Simulation summary

1. SrMn2F6 in P-31m: r2SCAN+U+rVV10 (remark: the magnetic order is undecided) largest atom-resolved magnetic moment 4.26 μB, μ0M 0.86 T, lowest energy among non-FM spin configurations, referenced to FM 0.0 meV per magnetic atom
2. La3AlSn3 intermetallic in C2/m: r2SCAN+rVV10 elastic shear modulus 31 GPa, E 79 GPa
3. wurtz-stannite AgCd2GaS4: HSE06 calculated minimum direct band gap 2.22 eV, calculated E_gap with SO coupling 2.22 eV; vs measured: band gap 2.28 eV (single crystal, 297 K, optical absorption edge)
4. LiErO2 (lithium erbium oxide) in P2_1/c, (10-1) slab: r2SCAN E_surf 0.9 J m-2
5. EuH in Fm-3m, (111) surface: r2SCAN (remark: on (111), next to Eu) final-state energy for H2 dissociation onto adjacent sites (r2SCAN) -1.64 eV
6. Pd4AuB (palladium gold boride) in C2/m, (11-2) slab: r2SCAN vacuum work function 4.8 eV
7. SrBi2O6 (strontium bismuth oxide) in P-31m: HSE06 calculated minimum direct band gap 2.90 eV
8. ZrZn2In intermetallic in P4/mmm, (001) slab: r2SCAN E_surf 1.5 J m-2
9. Na3Fe3TiO8 (sodium iron titanium oxide) in P2/m: r2SCAN+U K0 110 GPa
10. BaW31 intermetallic in Fm-3m: PBEsol mass density 19.01 g/cm^3, signed distance to the hull of all other phases (positive above) 205 meV per atom, DOS at EF 0.41 per eV per atom
11. Pt5CdP (platinum cadmium phosphide) in P4/mmm, (001) slab: r2SCAN E_surf 1.4 J m-2
12. BeMgP4Si2 in I-4, Si-site B: the study of a defect (r2SCAN, against HSE06's band edges, with one trapped carrier's self-interaction removed) defect formation energy at mid-gap under the most favorable growth conditions 1.50 eV